DFT results

Within PET-OMat-S (machine-learned potential), Al2Ga3AsSb4 in Imm2 is found to have a Debye temperature ΘD from the average sound velocity of 269.6 K.
AlIn3ScN5 in R3m (uniaxially strained by +2% along [1-100]) was studied in DFT-PBEsol, where its E_strain equals 2.739 meV/atom and its applied uniaxial stress (σ > 0 for tension) equals 3.126 GPa.
In experiments on unstrained SnPtLa (Pnma), the volume is 23.63 Å³/atom (diffraction). SnPtLa in P-6m2 (-2.4% equibiaxial strain in (11-20)) was studied in rMS-RPBEl, where its mean atomic volume equals 24 Å^3/atom.
Within r2SCAN+D3(BJ)-ATM, PdK2S2 in Cmc21 (remark: doubtful: it includes the strain energy of another functional's geometry) is found to have a ΔHf of -1.1 eV per atom.
wurtzite AlN in P63mc ([0001]–[1-100] shear strain: +2.25%) was studied in WC, where its E_strain equals 1.847 meV/atom and its shear stress σs equals 2.498 GPa.
Experimentally, unstrained MgO (rocksalt, Fm-3m) has a highest zone-centre phonon of 396.5 cm⁻¹ (single crystal, 295 K, infrared reflectance). MgO in Fm-3m (+3% shear strain between [001] and [110]) was studied in DFT-r2SCAN (remark: without LO-TO splitting), where its highest Γ-point phonon frequency equals 399 cm-1.
SrMgSF2 in P4mm was studied in PET-MAD-S 1.6 (machine-learned potential) (remark: without LO-TO splitting), where its highest Γ-point phonon frequency equals 394 cm-1.
Ag2PbSe2 in P-3m1 was studied in vdW-DF2, where its mean atomic volume equals 28 Å^3/atom.
Measurements on MgGeO3 (ilmenite structure, R-3) find a longitudinal speed of sound of 7.97 km/s (polycrystal) and a transverse speed of sound of 4.21 km/s (polycrystal). Within DFT-PBEsol, MgGeO3 in R32 is found to have an elastic tensor component C33 of 353.4 GPa, an elastic tensor component C44 of 101.4 GPa, a Poisson's ratio (Hill) of 0.265, a polycrystalline longitudinal sound velocity of 8.059 km/s, an isotropic aggregate VS of 4.554 km/s and a Debye temperature ΘD from the average sound velocity of 707.4 K.
TlKSSe in I212121 was studied in MACE-MPA-0 (machine-learned potential), where its lowest Γ-point phonon frequency excluding acoustic modes (imaginary reported as negative) equals 42.86 cm-1.
Within DFT-HSE06, Pd2PtAl3 in P4/mmm is found to have a mean atomic volume of 14 Å^3/atom.
Sn4AgAu in P2/m was studied in PET-OMAD-S (machine-learned potential), where its lowest Γ-point phonon frequency excluding acoustic modes (imaginary reported as negative) equals 32.40 cm-1.